Simulation summary

| Compound | Symmetry | Case | expt. | Theory | Remark | Result |
|---|---|---|---|---|---|---|
| rhombohedral YBO$_{3}$ | R$\bar{3}$c | - | - | r²SCAN+rVV10 | - | ⟨γ⟩_Wulff 1.15 J m⁻²; area fraction of the dominant facet family in the Wulff shape 72 %; flatness of the Wulff construction 1.22; elongation of the Wulff shape 1; Wulff shape sphericity Ψ 0.89; formation energy of a 5 nm nanoparticle -3.273 eV per atom |
| tetragonal LaPd$_{5}$CuSn | P4/mmm | - | - | r2SCAN meta-GGA | - | bulk elastic modulus 131 GPa |
| hexagonal AcPtSn | P$\bar{6}$2m | - | - | r2SCAN meta-GGA | - | shear modulus 38 GPa; elastic modulus (E) 99 GPa |
| monoclinic Na$_{4}$(BH$_{4}$)$_{3}$Br | P2/c | - | - | HSE06 hybrid DFT | - | calculated E$_{g}$^dir 7.08 eV |
| Na2ZrTeO6 | R3 | - | - | r2SCAN meta-GGA | - | net spin moment 0.0 μB per atom |
| fluorite-type AuAl$_{2}$ | - | - | - | r2SCAN meta-GGA | - | shear modulus 45 GPa; elastic modulus (E) 119 GPa |
| orthorhombic LaNiSi$_{2}$(111) | Cmcm | spin polarisation off | - | DFT-LDA | - | vacuum work function 4.0 eV |
| K2(NO2)(NO3) | Pmc21 | (011) surface | - | r2SCAN meta-GGA | may be polar | surface formation energy 0.2 J m⁻² |
| CaGe4 | P-3m1 | (0001) surface | - | r2SCAN meta-GGA | - | surface formation energy 0.9 J m⁻² |
| cubic La$_{2}$Pd$_{2}$O$_{7}$(111) | Fd$\bar{3}$m | - | - | r2SCAN meta-GGA | may be polar | surface formation energy 1.2 J m⁻² |
| orthorhombic LaDy$_{5}$Al$_{6}$O$_{18}$ | Pmc2$_{1}$ | - | - | r2SCAN meta-GGA | - | bulk elastic modulus 208 GPa |
| triclinic La$_{12}$Mo$_{11}$O$_{36}$ | P1 | - | - | r²SCAN+U | - | bulk elastic modulus 161 GPa |
| byströmite (MgSb$_{2}$O$_{6}$) | - | - | - | G0W0@r²SCAN, before the exciton | - | calculated fundamental gap from G0W0 without electron–hole interaction 3.99 eV |
| monoclinic Sr$_{2}$NiSi$_{2}$ | P2$_{1}$/m | - | - | r2SCAN meta-GGA | the magnetic order is undecided | site magnetic moment (max.) 0.27 μ_B; saturation magnetization 0.00 T; absolute spin polarisation at the Fermi level 0.00 %; FM stabilisation energy against the most favourable competing order -1 meV per magnetic atom |
| trigonal InZr$_{2}$N$_{3}$ | P$\bar{3}$m1 | - | - | r2SCAN meta-GGA | - | crystal density 6.50 g/cm3; crystal binding energy relative to isolated atoms 5.96 eV per atom |
| triclinic Cr$_{2}$HfO$_{8}$ | P$\bar{1}$ | - | - | r²SCAN+rVV10 | - | crystal density 4.25 g/cm3; signed distance to the hull of all other phases (positive above) 8 meV atom⁻¹; crystal binding energy relative to isolated atoms 5.66 eV per atom |
| Li3Hf2ZrIr3Si3 | P3m1 | - | - | r2SCAN meta-GGA | - | bulk elastic modulus 174 GPa |
| B2 NiGa | Pm-3m | compare: structure | volume 12.09 Å³/atom (diffraction), formation enthalpy -89.7 kJ/mol (give or take 0.02, by high-temperature direct synthesis calorimetry) | GGA-PBEsol | - | PBEsol equilibrium volume 11.86 A^3/atom; E$_{f}$ (PBEsol) -0.413 eV per atom |
| trigonal LiMgPtGa | P$\bar{3}$m1 | - | - | GGA-PBEsol | - | bulk elastic modulus 72 GPa |
| orthorhombic BaAl$_{2}$Te$_{4}$ | Fddd | - | - | the study of doping limits (r²SCAN+rVV10, against HSE06's band edges) | - | lowest Fermi level attainable by p-type doping, referenced to the VBM -0.09 eV; n-type Fermi-level pinning position below the conduction band edge 0.09 eV; larger of the n-type and p-type doping limits 0.09 eV |
| cubic Ca$_{6}$Cu$_{22}$Ga | Fm$\bar{3}$m | interstitial H ($\mathrm{H_{i}}$) | - | r2SCAN meta-GGA | in a cell of 29 atoms | E$_{b}$ of one added H atom 1.06 eV; change in cell volume induced by one extra hydrogen atom -5.2 Å³ |
| trigonal Nd$_{6}$Mg$_{3}$GeSe$_{14}$ | P3 | - | - | r2SCAN meta-GGA | - | average volume per atom 26 A^3/atom |
| cubic Sr$_{4}$O$_{3}$ | Pm$\bar{3}$m | - | - | r²SCAN+rVV10 | - | shear modulus 46 GPa; elastic modulus (E) 113 GPa |
| tetragonal NbVO$_{2}$(AsO$_{4}$)$_{2}$ | P4/n | - | - | r²SCAN+D4 | - | bulk elastic modulus 55 GPa |